Compound, Symmetry, System, Theory, Remark, Result, observed
CrI6KRb2, "P-3m1, #164", -, SevenNet-l3i5 (machine-learned potential), -, energy of formation -1.18 eV per atom, -
Pb5CdSe3Te3, P3m1, -3% biaxial strain in the (11-20) plane, GGA-PBEsol, doubtful: the gap is so narrow that the bands may be inverted, hole mass (harmonic mean over directions) 0.153 m_e, -
MoNbSe2Te2, "P3m1, #156", -, rev-vdW-DF2, -, density of states within about 0.2 eV of the Fermi level 0.571 states/eV per atom, -
Co4NiPt5, "P2/m, #10", -, PBEsol+DMFT, -, largest lasting moment of a d shell in the paramagnet 1.252 μB; largest instantaneous moment of a d shell 1.793 μB; mass enhancement of the quasiparticles 2.620, -
Cu6TaTi2, "P6/mmm, #191", at 4.5 GPa, vdW-DF-cx, -, density of states within about 0.2 eV of the Fermi level 0.481 states/eV per atom, -
Be3S3TeZn, "Pm, #6", -, TASK, -, onset of strong absorption (10 per μm) 4.836 eV; reflectance at 589 nm 16.27 %; refractive index at 589 nm 2.352; extinction coefficient at 589 nm 0.000; refractive index at 193 nm 3.186; extinction coefficient at 193 nm 1.094, -
As2AuCdLa, "P3m1, #156", -, vdW-DF2, without LO-TO splitting, top optical phonon 146 cm⁻¹, -
C10H16N2Se2, P-1, at 1 GPa, rVV10, doubtful, mean electron mass 2.37 electron masses, -
TiSi2-type Al2Ru, -, +1.2% uniaxial strain along [010], r2SCAN meta-GGA, -, volume 13.9 Å³ per atom, -
C4H5NO4S, "P-1, #2", +2% biaxial strain in the (100) plane, rVV10, -, volume 10.1 Å³ per atom, "unstrained C4H5NO4S (P-1): volume 10.29 Å³/atom (150 K, diffraction)"
Mg3Pb2Pd4, "P-3m1, #164", -, HSE06 hybrid DFT, -, density of states within about 0.2 eV of the Fermi level 0.241 states/eV per atom, -
C3HfTi3, "Cmcm, #63", -, HSE06 hybrid DFT, -, energy of formation -0.90 eV per atom, -